DFT results

Within GGA-PBEsol, a (101) film of Ta4GeSi (about 8 Å thick, with Pd for the outermost Ge) is found to have a work function of 4.37 eV.
Within GGA-PBEsol, the (101) tetragonal CaCu₄Zn₂ surface (I4/mmm, No. 139) (7.8 Å thick film) is found to have a work function of 4.46 eV.
A film with its surfaces parallel to the (010) planes of MgCoGa₂ (~7 Å thick, indexed on the ordered crystal's axes) was studied in TM, where its work function equals 4.41 eV.
the (100) orthorhombic RhPt₂B surface (Pmmn, No. 59) (6.9 Å thick film) was studied in HSE12s, where its work function equals 4.88 eV.
the (112̄0) hexagonal YCuP surface (P6̄m2, No. 187) (5.8 Å thick film) was studied in HISS, where its work function equals 3.73 eV.
Within HISS, the (100) surface of LaCu2P2 (I4/mmm) (11.6 Å film) is found to have a work function of 4.15 eV.
the (110) tetragonal Sc₃Rh₂Al surface (P4/mmm, No. 123) (9.1 Å thick film) was studied in HISS+SOC, where its work function equals 3.99 eV.
the (100) orthorhombic Sc₃Se₂S surface (Immm, No. 71) (7.5 Å thick film) was studied in LDA, where its work function equals 3.54 eV.
the (112̄0) rhombohedral AuCu₂Sn₃ surface (R3̄, No. 148) (10.9 Å thick film) was studied in GGA-PBEsol, where its work function equals 4.36 eV.
the (001) orthorhombic Sc₂Pd₂Ga surface (Immm, No. 71) (11.5 Å thick film) was studied in HISS, where its work function equals 2.78 eV.
Measurements on IrTe2 (P-3m1) find a work function of 5.3 eV (single crystal, (001) face, 298 K, photoemission secondary-electron edge). The (100) surface of triclinic IrTe2 (P-1) (9.1 Å film) was studied in r²SCAN, where its work function equals 4.95 eV.
Within GGA-PBEsol, the (100) orthorhombic MoPd₂ surface (Cmcm, No. 63) (12.3 Å thick film) is found to have a work function of 5.15 eV.
Within BEEF-vdW, the (112̄0) hexagonal HfAuIn surface (P6̄m2, No. 187) (11.7 Å thick film) is found to have a work function of 4.54 eV.
Within GGA-PBEsol, the (100) tetragonal CuHfP₂ surface (P4/nmm, No. 129) (10.6 Å thick film) is found to have a work function of 4.73 eV.
the (100) tetragonal RhPd₄Ni₄ surface (I4/mmm, No. 139) (7.9 Å thick film) was studied in HSE (remark: doubtful: the cells may be in different spin or electronic states, so their differences needn't come from the stated change), where its work function equals 4.43 eV.
the (001) monoclinic Nb₂W₈Mo surface (C2/m, No. 12) (20.5 Å thick film) was studied in r2SCAN+SOC, where its work function equals 3.91 eV.
Within vdW-DF2, the (010) monoclinic Y₃FeAg surface (P2₁/m, No. 11) (5.7 Å thick film) is found to have a work function of 2.43 eV.
Within r2SCAN+D3(BJ), the (11-20) surface of Hf2TiNbN4 (R3m) (7.8 Å film) is found to have a work function of 3.42 eV.
A film with its surfaces parallel to the (101̄0) planes of MgNi₂In (roughly 11 angstroms thick, using the ordered phase's crystallographic axes, outermost indium atoms replaced by aluminum) was studied in GGA-PBEsol, where its work function equals 4.52 eV.
the (100) D022 TaNi₃ surface (5.4 Å thick film) was studied in r2SCAN+rVV10, where its work function equals 4.63 eV.
Within SOGGA, the (101) tetragonal Ta₃WMn₂ surface (P4/mmm, No. 123) (11.7 Å thick film) is found to have a work function of 4.09 eV.
Within r²SCAN, the (110) surface of Ti8Ta (I4/mmm) (18.4 Å film) is found to have a work function of 4.16 eV.
Within BEEF-vdW, the (100) tetragonal LuAu₄ surface (I4/m, No. 87) (9.9 Å thick film) is found to have a work function of 4.84 eV.
Within r²SCAN, the (101) tetragonal ZrAu surface (P4/nmm, No. 129) (12.2 Å thick film) is found to have a work function of 4.49 eV.
The (10-10) surface of BaCuO2 (P3121) (11.4 Å film) was studied in r²SCAN, where its work function equals 3.83 eV.
Within LDA, a (110) film of Ca2Sn2AsP (about 12 Å thick, with Y for the outermost Ca) is found to have a work function of 4.07 eV.
Within LDA, the (110) tetragonal ordered W₀.₅Mo₀.₅Al surface (P4mm, No. 99) (9.1 Å thick film) is found to have a work function of 4.70 eV.
the (112̄0) hexagonal Sc₂InSe surface (P6₃/mmc, No. 194) (9.1 Å thick film) was studied in HSE, where its work function equals 3.00 eV.
the (112̄0) trigonal RuNi surface (P3m1, No. 156) (7.9 Å thick film) was studied in r2SCAN+rVV10, where its work function equals 4.56 eV.
the (100) tetragonal TaRuRhGa surface (I4̄m2, No. 119) (8.2 Å thick film) was studied in TM, where its work function equals 4.63 eV.
the (112̄0) rhombohedral BaPdZn₂ surface (R3m, No. 160) (4.4 Å thick film) was studied in GGA-PBEsol, where its work function equals 2.55 eV.
The (100) surface of MgLa2Y (I-4m2) (7.4 Å film) was studied in r²SCAN, where its work function equals 2.98 eV.